First-principles data

HSEsol+SOC run on Hf3Ge2 (P4/mbm), -2.4% biaxial strain in the (001) plane finished: calculated band gap = 0.0 eV [expt.: unstrained Hf3Ge2 (P4/mbm): band gap 0 eV (metallic, no gap)]
PBEsol run on triclinic CuAgCdGeSe2Te2 (P1, No. 1) (remark: doubtful: the gap is so narrow that the bands may be crossed or inverted) finished: calculated minimum direct energy gap = 0.030 eV
AM05 run on LiCd2AlTe4 (I-42m) finished: calculated band gap = 1.7 eV
PET-OMAD-S (machine-learned potential) run on rhombohedral Ca6MoWO12 (R-3, No. 148), +1% uniaxial strain along [11-20] finished: atomic volume = 14 Å3/atom